{"formula": "V2InO5", "sg": "#59", "xc": "r²SCAN", "magnetic moment per atom [μ_B/atom]": 0.38}
{"formula": "Sb2O3", "sg": "#227", "lab value": "volume = 17.10 Å³/atom (diffraction)", "xc": "rev-vdW-DF2", "average volume per atom [Å³ per atom]": 17.1}
{"formula": "GeSSe", "case": "2D form, constrained to the SnSSe lattice", "xc": "LDA", "E_vac − E_VBM [eV]": 6.40}
{"formula": "Cr2MoCN2", "sg": "Amm2", "case": "at 4 GPa", "xc": "PBE", "average volume per atom [Å³ per atom]": 8.8}